DFT results

Within Boltzmann equation in r2SCAN, Ga3ZnON3 (P3m1, #156) (temperature: 300, grain: 20) is found to have a directionally averaged lattice thermal conductivity κ_L at room temperature from the r2SCAN phonon BTE of 78.38 W m⁻¹ K⁻¹, a r2SCAN BTE phonon thermal conductivity κ_ph in the direction of poorest heat conduction at room temperature of 59.92 W m⁻¹ K⁻¹, a lattice thermal conductivity anisotropy ratio κ_max/κ_min at room temperature (BTE, r2SCAN) of 1.46, a mean relative phonon linewidth at room temperature (BTE, r2SCAN) of 0.55 %, a Wigner coherence term as a fraction of the total lattice thermal conductivity at room temperature (r2SCAN, Boltzmann transport) of 0.12 % and a mean phonon thermal conductivity κ_ph at room temperature and 20 nm grain size calculated with the r2SCAN functional of 11.5 W m⁻¹ K⁻¹.
AlAuSiTe4 (I-4, #82) (temperature: 300) was studied in Boltzmann equation in r2SCAN+rVV10, where its directionally averaged lattice thermal conductivity κ_L at room temperature from the r2SCAN phonon BTE equals 1.43 W m⁻¹ K⁻¹, its r2SCAN BTE phonon thermal conductivity κ_ph in the direction of poorest heat conduction at room temperature equals 1.28 W m⁻¹ K⁻¹, its lattice thermal conductivity anisotropy ratio κ_max/κ_min at room temperature (BTE, r2SCAN) equals 1.17, its mean relative phonon linewidth at room temperature (BTE, r2SCAN) equals 2.33 % and its Wigner coherence term as a fraction of the total lattice thermal conductivity at room temperature (r2SCAN, Boltzmann transport) equals 4.13 %.
zinc germanium nitride (ZnGeN2) (Pmc2_1, #26) (temperature: 300) was studied in Boltzmann equation in r2SCAN, where its directionally averaged lattice thermal conductivity κ_L at room temperature from the r2SCAN phonon BTE equals 72.33 W m⁻¹ K⁻¹, its lattice thermal conductivity along the least conductive direction at room temperature (r2SCAN) equals 59.7 W m⁻¹ K⁻¹, its lattice thermal conductivity anisotropy ratio κ_max/κ_min at room temperature (BTE, r2SCAN) equals 1.41, its mean relative phonon linewidth at room temperature (BTE, r2SCAN) equals 0.59 % and its Wigner coherence term as a fraction of the total lattice thermal conductivity at room temperature (r2SCAN, Boltzmann transport) equals 0.20 %.
In experiments on HfO2 (phase not stated), the thermal conductivity is 1.73 W/(m K) (ceramic, density 9.0 g/cm3). anatase hafnium oxide (temperature: 300) was studied in Boltzmann equation in r2SCAN, where its directionally averaged lattice thermal conductivity κ_L at room temperature from the r2SCAN phonon BTE equals 16.62 W m⁻¹ K⁻¹, its r2SCAN BTE phonon thermal conductivity κ_ph in the direction of poorest heat conduction at room temperature equals 9.79 W m⁻¹ K⁻¹, its lattice thermal conductivity anisotropy ratio κ_max/κ_min at room temperature (BTE, r2SCAN) equals 2.05, its mean relative phonon linewidth at room temperature (BTE, r2SCAN) equals 1.40 % and its Wigner coherence term as a fraction of the total lattice thermal conductivity at room temperature (r2SCAN, Boltzmann transport) equals 1.46 %.
Pt3PdS4 (P4_2/m, #84) (temperature: 300) was studied in Boltzmann equation in r2SCAN, where its directionally averaged lattice thermal conductivity κ_L at room temperature from the r2SCAN phonon BTE equals 26.95 W m⁻¹ K⁻¹, its r2SCAN BTE phonon thermal conductivity κ_ph in the direction of poorest heat conduction at room temperature equals 23.75 W m⁻¹ K⁻¹, its lattice thermal conductivity anisotropy ratio κ_max/κ_min at room temperature (BTE, r2SCAN) equals 1.20, its mode-averaged phonon linewidth normalized by frequency at room temperature with the r2SCAN meta-GGA equals 0.2 % and its Wigner coherence term as a fraction of the total lattice thermal conductivity at room temperature (r2SCAN, Boltzmann transport) equals 0.43 %.
Within Boltzmann equation in r2SCAN, AlMgLiF6 (P312, #149) (temperature: 300, grain: 20) is found to have a directionally averaged lattice thermal conductivity κ_L at room temperature from the r2SCAN phonon BTE of 7.88 W m⁻¹ K⁻¹, a r2SCAN BTE phonon thermal conductivity κ_ph in the direction of poorest heat conduction at room temperature of 7.75 W m⁻¹ K⁻¹, a lattice thermal conductivity anisotropy ratio κ_max/κ_min at room temperature (BTE, r2SCAN) of 1.05, a mean relative phonon linewidth at room temperature (BTE, r2SCAN) of 1.75 %, a Wigner coherence term as a fraction of the total lattice thermal conductivity at room temperature (r2SCAN, Boltzmann transport) of 6.30 % and a mean phonon thermal conductivity κ_ph at room temperature and 20 nm grain size calculated with the r2SCAN functional of 4.2 W m⁻¹ K⁻¹.
SrGe2As2 (P4_2mc, #105) (temperature: 300) was studied in Boltzmann equation in r2SCAN, where its directionally averaged lattice thermal conductivity κ_L at room temperature from the r2SCAN phonon BTE equals 1.06 W m⁻¹ K⁻¹, its r2SCAN BTE phonon thermal conductivity κ_ph in the direction of poorest heat conduction at room temperature equals 1.01 W m⁻¹ K⁻¹, its lattice thermal conductivity anisotropy ratio κ_max/κ_min at room temperature (BTE, r2SCAN) equals 1.07, its mean relative phonon linewidth at room temperature (BTE, r2SCAN) equals 2.58 % and its Wigner coherence term as a fraction of the total lattice thermal conductivity at room temperature (r2SCAN, Boltzmann transport) equals 17.55 %.
Within Boltzmann equation in r2SCAN, SnZrO4 (Pmmm, #47) (temperature: 300, grain: 20) is found to have a directionally averaged lattice thermal conductivity κ_L at room temperature from the r2SCAN phonon BTE of 24.17 W m⁻¹ K⁻¹, a r2SCAN BTE phonon thermal conductivity κ_ph in the direction of poorest heat conduction at room temperature of 20.62 W m⁻¹ K⁻¹, a lattice thermal conductivity anisotropy ratio κ_max/κ_min at room temperature (BTE, r2SCAN) of 1.51, a mean relative phonon linewidth at room temperature (BTE, r2SCAN) of 1.33 %, a Wigner coherence term as a fraction of the total lattice thermal conductivity at room temperature (r2SCAN, Boltzmann transport) of 1.87 % and a mean phonon thermal conductivity κ_ph at room temperature and 20 nm grain size calculated with the r2SCAN functional of 8.4 W m⁻¹ K⁻¹.
Within Boltzmann equation in r2SCAN, ScAlB2O6 (R-3, #148) (temperature: 300, grain: 20) is found to have a directionally averaged lattice thermal conductivity κ_L at room temperature from the r2SCAN phonon BTE of 21.02 W m⁻¹ K⁻¹, a r2SCAN BTE phonon thermal conductivity κ_ph in the direction of poorest heat conduction at room temperature of 19.28 W m⁻¹ K⁻¹, a lattice thermal conductivity anisotropy ratio κ_max/κ_min at room temperature (BTE, r2SCAN) of 1.13, a mean relative phonon linewidth at room temperature (BTE, r2SCAN) of 0.84 %, a Wigner coherence term as a fraction of the total lattice thermal conductivity at room temperature (r2SCAN, Boltzmann transport) of 1.84 % and a mean phonon thermal conductivity κ_ph at room temperature and 20 nm grain size calculated with the r2SCAN functional of 7.9 W m⁻¹ K⁻¹.
Within Boltzmann equation in r2SCAN, Be4SiO6 (C222) (temperature: 300) is found to have a directionally averaged lattice thermal conductivity κ_L at room temperature from the r2SCAN phonon BTE of 89.69 W m⁻¹ K⁻¹, a r2SCAN BTE phonon thermal conductivity κ_ph in the direction of poorest heat conduction at room temperature of 86.07 W m⁻¹ K⁻¹, a lattice thermal conductivity anisotropy ratio κ_max/κ_min at room temperature (BTE, r2SCAN) of 1.12, a mean relative phonon linewidth at room temperature (BTE, r2SCAN) of 0.29 % and a Wigner coherence term as a fraction of the total lattice thermal conductivity at room temperature (r2SCAN, Boltzmann transport) of 0.31 %.
InBr3 (R-3m) (temperature: 300) was studied in Boltzmann equation in r2SCAN, where its directionally averaged lattice thermal conductivity κ_L at room temperature from the r2SCAN phonon BTE equals 0.72 W m⁻¹ K⁻¹, its r2SCAN BTE phonon thermal conductivity κ_ph in the direction of poorest heat conduction at room temperature equals 0.44 W m⁻¹ K⁻¹, its lattice thermal conductivity anisotropy ratio κ_max/κ_min at room temperature (BTE, r2SCAN) equals 1.97, its mode-averaged phonon linewidth normalized by frequency at room temperature with the r2SCAN meta-GGA equals 3.4 % and its r2SCAN coherence fraction κ_C/(κ_P + κ_C) at room temperature equals 26 %.
Within Boltzmann equation in r2SCAN, CoBe3S4 (I-42m, #121) (temperature: 300) (remark: without scattering by spins) is found to have a directionally averaged lattice thermal conductivity κ_L at room temperature from the r2SCAN phonon BTE of 47.63 W m⁻¹ K⁻¹, a lattice thermal conductivity along the least conductive direction at room temperature (r2SCAN) of 44.6 W m⁻¹ K⁻¹ and a lattice thermal conductivity anisotropy ratio κ_max/κ_min at room temperature (BTE, r2SCAN) of 1.10.
LaGeSbO6 (P312, #149) (temperature: 300, grain: 20) was studied in Boltzmann equation in r2SCAN, where its directionally averaged lattice thermal conductivity κ_L at room temperature from the r2SCAN phonon BTE equals 9.22 W m⁻¹ K⁻¹, its r2SCAN BTE phonon thermal conductivity κ_ph in the direction of poorest heat conduction at room temperature equals 7.52 W m⁻¹ K⁻¹, its lattice thermal conductivity anisotropy ratio κ_max/κ_min at room temperature (BTE, r2SCAN) equals 1.34, its mean relative phonon linewidth at room temperature (BTE, r2SCAN) equals 1.15 %, its Wigner coherence term as a fraction of the total lattice thermal conductivity at room temperature (r2SCAN, Boltzmann transport) equals 2.47 % and its mean phonon thermal conductivity κ_ph at room temperature and 20 nm grain size calculated with the r2SCAN functional equals 4 W m⁻¹ K⁻¹.
Experimentally, LiCoO2 (R-3m) has a thermal conductivity of 4 W/(m K) (polycrystal, 280 K, steady-state). LT-lithium cobalt oxide (temperature: 300) was studied in Boltzmann equation in r2SCAN, where its directionally averaged lattice thermal conductivity κ_L at room temperature from the r2SCAN phonon BTE equals 17.36 W m⁻¹ K⁻¹, its lattice thermal conductivity along the least conductive direction at room temperature (r2SCAN) equals 17.4 W m⁻¹ K⁻¹, its lattice thermal conductivity anisotropy ratio κ_max/κ_min at room temperature (BTE, r2SCAN) equals 1.00, its mean relative phonon linewidth at room temperature (BTE, r2SCAN) equals 1.30 % and its Wigner coherence term as a fraction of the total lattice thermal conductivity at room temperature (r2SCAN, Boltzmann transport) equals 3.00 %.
Ga2BeGeN4 (Pmn2_1, #31) (temperature: 300) was studied in Boltzmann equation in r2SCAN, where its directionally averaged lattice thermal conductivity κ_L at room temperature from the r2SCAN phonon BTE equals 67.09 W m⁻¹ K⁻¹, its lattice thermal conductivity along the least conductive direction at room temperature (r2SCAN) equals 61.3 W m⁻¹ K⁻¹, its lattice thermal conductivity anisotropy ratio κ_max/κ_min at room temperature (BTE, r2SCAN) equals 1.15, its mean relative phonon linewidth at room temperature (BTE, r2SCAN) equals 0.29 % and its Wigner coherence term as a fraction of the total lattice thermal conductivity at room temperature (r2SCAN, Boltzmann transport) equals 0.24 %.
Within Boltzmann equation in r2SCAN, SnBe7Cu2Te10 (P-42_1m, #113) (temperature: 300) is found to have a directionally averaged lattice thermal conductivity κ_L at room temperature from the r2SCAN phonon BTE of 10.35 W m⁻¹ K⁻¹, a r2SCAN BTE phonon thermal conductivity κ_ph in the direction of poorest heat conduction at room temperature of 4.97 W m⁻¹ K⁻¹, a lattice thermal conductivity anisotropy ratio κ_max/κ_min at room temperature (BTE, r2SCAN) of 2.62, a mean relative phonon linewidth at room temperature (BTE, r2SCAN) of 0.70 % and a Wigner coherence term as a fraction of the total lattice thermal conductivity at room temperature (r2SCAN, Boltzmann transport) of 3.00 %.